First-principles data

formula, space group, case, functional, remark, result, experiment
(021)-oriented Rb2Cs2O surface, Pbam, -, r²SCAN+rVV10, perhaps lowered by a distortion, surface energy 0.09 J/m², -
VGa2O4, Imma, -, Boltzmann equation in r²SCAN+U, without scattering by electrons or spins, ratio of the best direction's lattice thermal conductivity to the worst's at 300 K by the Boltzmann equation in r2SCAN+U 1.12; lattice thermal conductivity in its worst direction at 300 K by the Boltzmann equation in r2SCAN+U 22.90 W/(m K); mean lattice thermal conductivity at 300 K by the Boltzmann equation in r2SCAN+U 23.83 W/(m K), -
RhMn3Ti4, Pmmm, -, r²SCAN, -, volume 13.7 Å³ per atom, -
ScNaS2, R-3m, -, r²SCAN, -, bulk modulus 57 GPa, -
Sc4BiTe3, R3m, spin-orbit: if heavy, "Ziman's formula (on r²SCAN's electron-phonon coupling, with PBEsol's spin-orbit correction)", -, "rise of the phonon-limited resistivity with temperature at 300 K in r2SCAN, with any correction for spin-orbit coupling 0.356 % per K", -
InNaSe2, R-3m, -, r²SCAN+rVV10, -, "lowest optical vibration 99 cm⁻¹; highest vibration at Γ, with the longitudinal shift 229 cm⁻¹", -
(101)-oriented InAg2BSe4 surface, I-4, -, r²SCAN, -, surface energy 0.26 J/m², -
Ag2InGaS4, I-4, -, r²SCAN+rVV10, -, bulk modulus 67 GPa, -
CaSnO3, R-3, -, r²SCAN, -, lattice thermal conductivity in its best direction at 300 K by the Boltzmann equation in r2SCAN 13.82 W/(m K), -
baddeleyite (zirconium oxide), -, -, r²SCAN+rVV10, -, net magnetic moment 0.00 μB per atom, -
Zn3Ni4Ti, Pmma, -, r²SCAN, -, formation energy -0.32 eV per atom, -
In4GeBi2Te, I-42m, -, r²SCAN, -, formation energy -0.15 eV per atom, -
ZnYAsO, P4/nmm, -, Boltzmann equation in r²SCAN, -, "share of the lattice thermal conductivity that is tunnelling between modes at 300 K by the Boltzmann equation in r2SCAN 2.99 %; ratio of the best direction's lattice thermal conductivity to the worst's at 300 K by the Boltzmann equation in r2SCAN 2.16; lattice thermal conductivity in its worst direction at 300 K by the Boltzmann equation in r2SCAN 3.04 W/(m K); mean width of the phonons, as a share of their frequency, at 300 K by the Boltzmann equation in r2SCAN 2.40 %; mean lattice thermal conductivity in r2SCAN at 300 K 5.39 W/(m K)", -
CuAu-I ordered InGaAs2, P-4m2, -, r²SCAN+rVV10, -, density 5.50 g/cm³; energy above competing phases 23 meV/atom; cohesive energy 3.33 eV/atom, -
CrPb3O6, P2_1/m, -, r²SCAN+U, -, theoretical band gap 1.70 eV, -
Hf2MnZn, P4/mmm, -, "r²SCAN, for its lowest face", -, surface energy 1.79 J/m²; work function 3.91 eV, -
Zr2TiN2, Immm, "double counting: following, bands: r2scan, kelvin: 600, wavelength: 633", r²SCAN+DMFT at 600 K with no U on the anions, -, "paramagnet's gap in DMFT's optics 0.0 eV; reflectance at 633 nm by DMFT 55 %; absorption coefficient at 633 nm by DMFT 64.2 per μm; weight of the conductivity under 0.5 eV by DMFT, as a share of the bands' 100 %; solar absorptance of a metal's flat surface by DMFT 43 %; daylight transmittance of a 10 nm film by DMFT 26.2 %", -
Al2Pd3La2, Cmcm, -, r²SCAN, -, phonon-limited resistivity at 300 K along the best direction in r2SCAN 39.44 μΩ cm, -
GaSiO3, P-31m, -, r²SCAN, -, lattice thermal conductivity in its best direction at 300 K by the Boltzmann equation in r2SCAN 49.70 W/(m K), -
Au2BaGeSe4, C222_1, temperature: 300, Boltzmann equation in r²SCAN+rVV10, -, "mean lattice thermal conductivity at 300 K by the Boltzmann equation in r2SCAN 0.85 W/(m K); lattice thermal conductivity in r2SCAN with dispersion forces at 300 K in the worst direction 0.61 W/(m K); ratio of the lattice thermal conductivity in r2SCAN with dispersion forces at 300 K in the best direction to that in the worst 2.16; mean width of the phonons, as a share of their frequency, in r2SCAN with dispersion forces at 300 K 2.5 %; share of the lattice thermal conductivity that is tunnelling between modes at 300 K by the Boltzmann equation in r2SCAN 10.60 %", -
Ca4MnFe3O10, P21/c, -, Boltzmann equation in r²SCAN+U, -, "share of the lattice thermal conductivity that is tunnelling between modes at 300 K by the Boltzmann equation in r2SCAN+U 20.20 %; mean width of the phonons, as a share of their frequency, at 300 K by the Boltzmann equation in r2SCAN+U 2.87 %", -
thorium oxide selenide, P4/nmm, -, HSE06+D3, -, theoretical band gap 1.39 eV, "band gap 1.65 eV (single crystal, single-crystal optical absorption)"
LaKTe2, R-3m, -, "AMSET without the carriers' screening of phonons (r²SCAN's bands fitted to HSE06's, with spin-orbit coupling)", -, share of polar phonons in the pure crystal's scattering of electrons at 900 K 96 %; ratio of the best axis's peak power factor with electrons at 900 K by AMSET to the worst axis's at that doping 3.2; peak power factor with electrons at 900 K by AMSET along the best axis 11.3 μW/(cm K²); conductivity with 10¹⁹ electrons per cm³ at 900 K by AMSET 9 S/cm; mobility with 10¹⁹ electrons per cm³ at 900 K by AMSET 6 cm²/(V s), -
V2Pt4O9, C2/c, -, r²SCAN+U, -, formation energy -1.19 eV per atom, -
GaMgAgTe3, Cc, -, r²SCAN, -, bulk modulus 42 GPa, -
ordered Mg0.2Cd0.8O, I-4, "temperature: 300, mass of: Mg, mass: 112.4", "Boltzmann equation in r²SCAN, with Mg's mass set to 112.4", -, "mean lattice thermal conductivity at 300 K by the Boltzmann equation in r2SCAN, with one element's mass changed 9.89 W/(m K); lattice thermal conductivity in its best direction at 300 K by the Boltzmann equation in r2SCAN, with one element's mass changed 10.44 W/(m K); lattice thermal conductivity in its worst direction at 300 K by the Boltzmann equation in r2SCAN, with one element's mass changed 8.78 W/(m K); ratio of the best direction's lattice thermal conductivity to the worst's at 300 K by the Boltzmann equation in r2SCAN, with one element's mass changed 1.19; mean lattice thermal conductivity with one isotope of each element at 300 K by the Boltzmann equation in r2SCAN, with one element's mass changed 10.15 W/(m K); mean width of the phonons, as a share of their frequency, at 300 K by the Boltzmann equation in r2SCAN, with one element's mass changed 1.10 %", -
Ru2NpSi2, I4/mmm, -, r²SCAN, -, shear modulus 86 GPa; Young's modulus 216 GPa, -
NiPdSn4, P4/mmm, "(101) surface, no spin", r²SCAN, -, surface energy 0.60 J/m², -
HgCu2SiTe2Se2, Fmm2, -, r²SCAN, -, bulk modulus 57 GPa, -
WFe2Ba3O9, P6_3mc, -, r²SCAN+U, without LO-TO splitting, highest zone-center phonon frequency 805 cm⁻¹, -
antiperovskite InLa3N, Pm-3m, -, r²SCAN+rVV10, -, formation energy -1.06 eV per atom, -
ZnAg2SiTe4, I-42m, -, HSE06, -, theoretical least direct gap 0.96 eV, -